First-principles data

monoclinic ordered Hf0.5Ti0.5O2 [P21/m, no. 11]; DFT (PBE); smallest interatomic separation 1.756 angstrom
NiAgIn4 [I422], (100) surface, 10.2 Å film; DFT (PBE); electronic density of states near the Fermi level (within about 0.2 eV) 0.505 states/eV per atom
orthorhombic MoW2N3 [Pmn21, no. 31]; DFT (PBE); unit-cell parameter a 2.869 angstrom; lattice constant b 8.645 angstrom; cell length c 4.970 angstrom
monoclinic SnGe4STe4 [Cm, no. 8], Te-site Se (Se_Te) (site 2 of 4), sublattice concentration 1/12; rev-vdW-DF2; ΔE_sub -0.24 eV
α-SnSe, sheet, 1L; HSE06@PBE; theoretical bandgap 1.55 eV [measured: SnSe (alpha phase, Pnma): band gap = 1.4 eV (few layers, film, 6 layers, 4.2 K, scanning tunneling spectroscopy)]
WMo2C3 [P-6m2], Cr substituting for W, 1 in 4; DFT (PBEsol); electronic density of states near the Fermi level (within about 0.4 eV) 0.218 states/eV per atom
hexagonal MoN [P63/mmc, no. 194], (10-10) slab, film thickness 12.4 Å; DFT (PBE); electronic density of states near the Fermi level (within about 0.2 eV) 0.532 states/eV per atom
rhombohedral PbBr2 [R-3m, no. 166], sheet, 1L; r2SCAN+rVV10; E_vac − E_CBM 4.11 eV